{"formula": "lanthanum aluminum silicide La2AlSi", "sg": "P2_1/m", "xc": "PET-MAD-S 1.6 (machine-learned potential)", "V/N [Å^3/atom]": 27}
{"formula": "Ge3SiSn4", "sg": "I-42m", "xc": "SevenNet-l3i5 (machine-learned potential)", "V/N [Å^3/atom]": 28}
{"formula": "GeO6Ti2", "sg": "P4_2/mnm", "xc": "SevenNet-0+D3(BJ) (machine-learned potential)", "V/N [Å^3/atom]": 10}
{"formula": "BaPdIn intermetallic", "sg": "P-62m", "xc": "GGA-PBEsol", "V/N [Å^3/atom]": 26}
{"formula": "Hg3S2Se2Zn", "sg": "C2", "xc": "Stillinger-Weber (force field)", "V/N [Å^3/atom]": 25}
{"formula": "Ba2La4Sb3O2", "sg": "I4/mmm", "xc": "GGA-PBEsol", "V/N [Å^3/atom]": 29}
{"formula": "thortveitite-type As2Ca2O7", "sg": "C2/m", "xc": "MACE-MPA-0+D3(BJ) (machine-learned potential)", "V/N [Å^3/atom]": 15}
{"formula": "ZrCl2I2", "sg": "C2/c", "xc": "rev-vdW-DF2", "V/N [Å^3/atom]": 34}
{"formula": "Co7Ag3 intermetallic", "sg": "Amm2", "xc": "r²SCAN", "V/N [Å^3/atom]": 13}
{"formula": "I2S2Ti", "sg": "C2/m", "xc": "HSE06+D3", "V/N [Å^3/atom]": 29}
{"formula": "As3Ga4Sb", "sg": "Pm", "xc": "r²SCAN", "V/N [Å^3/atom]": 24}
{"formula": "V4WSn intermetallic", "sg": "Cmmm", "xc": "PET-MAD-S 1.6 (machine-learned potential)", "V/N [Å^3/atom]": 15}
{"formula": "copper aluminum germanide CuAlGe", "sg": "F-43m", "xc": "PET-MAD-S 1.6 (machine-learned potential)", "V/N [Å^3/atom]": 16}
{"formula": "foordite (Nb2O6Sn)", "xc": "MACE-MPA-0 (machine-learned potential)", "V/N [Å^3/atom]": 14, "experiment": "volume = 12.87 Å³/atom (diffraction)"}
{"formula": "lead tin mercury telluride PbSn2HgTe4", "sg": "Pmmm", "xc": "GGA-PBEsol", "V/N [Å^3/atom]": 31}
{"formula": "cesium indium bromide Cs3InBr4", "sg": "I4/mmm", "xc": "r²SCAN", "V/N [Å^3/atom]": 46}
{"formula": "CaMgSc2Zn4 intermetallic", "sg": "R-3m", "xc": "r²SCAN", "V/N [Å^3/atom]": 19}
{"formula": "KBiTe2", "sg": "R-3m", "xc": "MACE-MPA-0 (machine-learned potential)", "V/N [Å^3/atom]": 38}
{"formula": "TiPtSi2", "sg": "Pmn21", "xc": "r²SCAN", "V/N [Å^3/atom]": 14}
{"formula": "Zr2TiRe8Al", "sg": "P3m1", "xc": "GGA-PBEsol", "V/N [Å^3/atom]": 16}
{"formula": "PrSn2", "sg": "Cmmm", "xc": "r²SCAN", "V/N [Å^3/atom]": 28}
{"formula": "Cd4HgSeTe4", "sg": "Cm", "xc": "r²SCAN", "V/N [Å^3/atom]": 34}
{"formula": "K2NiF4-type Ca2GeO4", "sg": "I4/mmm", "xc": "SevenNet-l3i5 (machine-learned potential)", "V/N [Å^3/atom]": 12, "experiment": "Ca2GeO4 (Pnma): volume = 14.46 Å³/atom (295 K, diffraction)"}
{"formula": "Ge2SeTe", "sg": "Pmc2_1", "xc": "r²SCAN+rVV10", "V/N [Å^3/atom]": 26}